[PET-OMat-S+D3(BJ) (machine-learned potential)] Sc₃BiO₆ [No. 146], neutral antisite scandium on the bismuth sublattice, 40-atom cell, from the pure elements: ΔE_f = -5.58 eV
[MACE-MPA-0 (machine-learned potential)] Ta₂Nb₄C₃N₃ [No. 156]: isotropic shear modulus μ (Hill approximation) = 146.4 GPa, VRH-averaged elastic modulus E = 381.2 GPa, C11 = 558.9 GPa, C12 = 226.4 GPa, C13 = 218.6 GPa, C33 = 454.1 GPa
[DFT (PBEsol)] HfZr₂SiO₈ [No. 82], neutral oxygen-site vacancy (4-fold site), 24-atom cell: average outward breathing displacement of the defect's nearest neighbours = -0.215 Å, largest host-atom relaxation distance = 0.216 Å
[revPBE] ordered WSe₀.₂₅Te₁.₇₅ [No. 6], tungsten-site molybdenum (site 1 of 4), 1 in 8 (remark: doubtful: it includes the strain energy of another functional's geometry): energy of substitution = -0.57 eV
[DFT (PBEsol)] tetrataenite (NiFe), (110) facet, 8.7 Å film: surface energy per unit area = 2.81 J m-2
[DFT-LDA] ordered ZnSe₀.₅Te₀.₅ (112̄0) surface [No. 160], 4.1 Å film: theoretical minimum vertical band gap = 2.651 eV [observed: bulk ZnSe0.5Te0.5 (alloy, F-43m): band gap = 2.12 eV]
[HSE06@PBE] PdSeO₃ [No. 11], nanosheet, 1 layer: ionization potential = 6.33 eV
[DFT (r2SCAN)] YSc₂In₂N₅ [No. 160]: lattice parameter a = 3.310 Å, c = 39.75 Å
[DFT-LDA] TiCo (110) surface [No. 221], 10.4 Å film (remark: doubtful): net spin moment = 0.00 μB per atom
[PBE+D3(BJ)] VSeTe [No. 164]: V/N = 21.7 Å³ per atom
[HSE06@PBE] MgCdZnO3 [P3m1], (11-20) surface, 5.0 Å film: electron affinity = 3.95 eV
[PBE+D3(BJ)] InGaSeTe [R3m]: B_0 = 27 GPa
[PBE+D3(BJ)] ordered Hf₀.₇₅Zr₀.₂₅Se₂ [No. 164], neutral selenium-site vacancy (site 2 of 4), 36-atom cell (remark: doubtful): total spin magnetic moment of the cell = 0.169 Bohr magnetons, maximum local spin moment = 0.032 Bohr magnetons
[DFT (PBE)] Ca₂PbO₄ [No. 55]: lattice parameter a = 5.893 Å, b-axis lattice constant = 9.928 Å, c = 3.424 Å, mass density = 5.825 g/cm^3, average nearest-neighbor distance = 2.251 Å, mean Pb–neighbor distance (6 nearest neighbors) = 2.238 Å [observed: a = 5.832, b = 9.766, c = 3.375 Å (diffraction, on the paper's own axes)]
[DFT (PBEsol)] ZnTe [F-43m] (remark: doubtful: it includes the strain energy of another functional's geometry): formation energy per atom = -0.39 eV/atom [observed: formation enthalpy = -28.1 kcal/mol (298 K)]
[MACE-MPA-0 (machine-learned potential)] ScTaO₄ [No. 109]: B_0 = 192 GPa
[PET-MAD-S 1.6 (machine-learned potential)] ordered GaP₀.₈Sb₀.₂ [No. 44]: V/N = 21.7 Å³ per atom
[DFT (PBEsol)] RbCuTiP₂ [No. 115]: theoretical energy gap = 0.74 eV
[DFT (PBEsol)] In2CS [P3m1], neutral In vacancy (4-fold site), 36-atom cell (remark: doubtful: the moment doesn't fit the electron count, so bands are partly filled on this k-mesh): total spin magnetic moment of the cell = 1.222 Bohr magnetons, maximum local spin moment = 0.606 Bohr magnetons
[DFT (PBEsol)] ZnO (101̄0) surface, 11.2 Å film: average nearest-neighbor distance = 1.918 Å, film thickness measured between the outermost atomic centers = 9.378 Å, closest atom–atom distance = 1.845 Å
[DFT (r2SCAN)] OsO2 [P42/mnm], neutral O vacancy, 24-atom cell, O-rich: ΔE_f = 4.69 eV
[rSCAN] cadmoselite (CdSe), (101̄0) facet, 11.2 Å film (remark: doubtful: it includes the strain energy of another functional's geometry): surface energy per unit area = 0.32 J m-2
[DFT (PBEsol)] GaP (110) surface, 5.8 Å film: electron affinity = 5.09 eV [observed: electron affinity = 3.74 eV ((110) face, photoemission ionisation energy less the band gap)]
[DFT (PBE)] LuInO3 [C2/m], (100) surface, 5.8 Å film: electron affinity = 3.85 eV